CuInSiSe4 (I-4) was studied in DD-RSH-CAM, where its calculated smallest direct gap equals 2.578 eV.
Ge5C (I-4m2) was studied in GGA-PBEsol, where its density of states within about 0.2 eV of the Fermi energy equals 0.114 states/eV per atom, its Drude plasma energy ħω_p averaged over directions equals 1.771 eV, its unscreened plasma energy in the basal plane equals 1.846 eV, its intraband plasma frequency ωp (E ∥ c) equals 1.612 eV, its direction-averaged ρλ equals 73.81 10⁻¹⁶ Ω m² and its bulk resistivity × MFP, basal plane equals 69.17 10⁻¹⁶ Ω m².
Within r²SCAN, tetragonal TaAlBa₂O₆ (P4/mmm) is found to have a bulk elastic modulus of 174 GPa.
tetragonal In₂Ni₂LaB (P4/mmm) was studied in PET-OMat-S (machine-learned potential), where its V/N equals 18 Å^3/atom.
cubic CuBC₄N₄ (P4̄3m) was studied in HSE, where its V/N equals 16 Å^3/atom.
Within GGA-PBEsol, orthorhombic InAl₃AsBi₃ (Amm2) is found to have a GH of 22.32 GPa, a Hill-averaged Young's modulus of 57.58 GPa, a Poisson's ratio (Voigt–Reuss–Hill average) of 0.290, a polycrystalline longitudinal elastic wave velocity vl of 3.537 km s⁻¹, a transverse wave speed cT in a polycrystalline solid of 1.925 km s⁻¹ and a Debye characteristic temperature from elastic data of 203.7 K.
trigonal Zn₇HgS₇Se (P3m1) was studied in GW (G0W0 from PBE), where its calculated energy gap equals 1.0 eV.
tetragonal Al₄NPAs₂ (P4̄2m) was studied in GFN1-xTB (tight binding), where its elastic modulus C44 equals 32.22 GPa, its Poisson's ratio (Voigt–Reuss–Hill average) equals 0.323, its hardness (Vickers, empirical estimate) equals 4.389 GPa, its polycrystalline longitudinal elastic wave velocity vl equals 5.781 km s⁻¹, its transverse wave speed cT in a polycrystalline solid equals 2.955 km s⁻¹ and its Debye characteristic temperature from elastic data equals 370.2 K.
Within HSE12, CoAl2 (P4/mmm) is found to have a bulk elastic modulus of 142 GPa.
cubic FeMg₂H₆ (Fm3̄m) (under 5 GPa pressure) was studied in GGA-PBEsol, where its V/N equals 7 Å^3/atom. As measured, FeMg2H6 (Fm-3m) at ambient pressure has a volume of 7.38 Å³/atom (diffraction).
hexagonal GeSi₃ (P6̄m2) was studied in r²SCAN, where its lattice parameter a equals 3.865 Å, its cell length c equals 12.79 Å, its ρ_calc equals 3.149 g/cm³ and its mean NN distance equals 2.368 Å.
tetragonal BiSr₂H₂ (I4/mmm) was studied in GGA-PBEsol (remark: without LO-TO splitting), where its highest Γ-point phonon frequency equals 916 1/cm.